DFT results

YSc₂In₂N₅ [Cm] / SevenNet-0 (machine-learned potential) / bulk modulus 161 GPa
RuNiSn₈ [I-4c2] / SevenNet-0 (machine-learned potential) / bulk modulus 65 GPa
antifluorite diiridium phosphide / AM05 / bulk modulus 310 GPa [experiment: bulk modulus = 306 GPa (cubic anti-fluorite (CaF2-type), 300 K, synchrotron powder XRD in diamond anvil cell)]
CoAu₄ [P-1] / EAM (force field) / bulk modulus 178 GPa
vanadium (V) [Im-3m] / RPBE / bulk modulus 171 GPa [experiment: bulk modulus = 162 GPa]
fcc palladium / PBEsol / bulk modulus 204 GPa [experiment: bulk modulus = 180 GPa (fcc)]
PtMg₂ [Fm-3m] / PET-OMat-S (machine-learned potential) / bulk modulus 74 GPa
ordered Cd₀.₅Hg₀.₅Te [P3m1] / PBEsol / bulk modulus 41 GPa
copper (Cu) [Fm-3m] / PBE+D3 (remark: doubtful) / bulk modulus 164 GPa [experiment: bulk modulus = 137 GPa (fcc, 298 K)]
MgHg₂Zn₅Te₈ [P3m1] / PET-MAD-S 1.6 (machine-learned potential) / bulk modulus 43 GPa
W3Co3SnGeSi2 [Pm] / PET-OMat-S (machine-learned potential) / bulk modulus 184 GPa
Ta₃VC₄ [Pm-3m], with the lattice vectors of Hf₃VC₄ / PBEsol (remark: doubtful) / bulk modulus 226 GPa